Task: estimate the PBEsol result for ThCr2Si2-type Ni2BaAs2 (+1.5% isotropic strain within the (001) plane).
Answer: unit-cell parameter a 4.148 angstrom, c-axis lattice parameter 11.40 angstrom, crystallographic density D_x 6.851 g/cm^3, ⟨d_NN⟩ 2.559 angstrom, distance from barium to the closest atom in its first coordination shell 3.419 angstrom and longest Ba–X distance (X = first-shell neighbor) 3.525 angstrom
Experimentally, unstrained Ni2BaAs2 (I4/mmm) has a = 4.112, c = 11.54 Å.

Q: What does PBEsol give for GaPtMn (P63/mmc, #194) (uniaxially strained by -1% along [1-100])?
A: The unit-cell parameter a is 4.270 angstrom, the c-axis lattice parameter is 5.342 angstrom, the crystallographic density D_x is 12.49 g/cm^3, the ⟨d_NN⟩ is 2.536 angstrom, the distance from manganese to the closest atom in its first coordination shell is 2.671 angstrom and the longest Mn–X distance (X = first-shell neighbor) is 2.828 angstrom.
Experiment gives unstrained GaPtMn (P63/mmc) a = 4.334, c = 5.583 Å (single crystal, 300 K, single-crystal X-ray diffraction).

Task: estimate the PBEsol result for YInAlN3 (P3m1).
Answer: unit-cell parameter a 3.231 angstrom, c-axis lattice parameter 7.780 angstrom, crystallographic density D_x 6.438 g/cm^3, ⟨d_NN⟩ 2.234 angstrom, distance from aluminum to the closest atom in its first coordination shell 2.152 angstrom and longest Al–X distance (X = first-shell neighbor) 2.181 angstrom

Task: estimate the PBE result for GaAgCo (P3m1, #156) (non-spin-polarized).
Answer: unit-cell parameter a 2.828 angstrom, c-axis lattice parameter 6.354 angstrom, crystallographic density D_x 8.926 g/cm^3 and ⟨d_NN⟩ 2.536 angstrom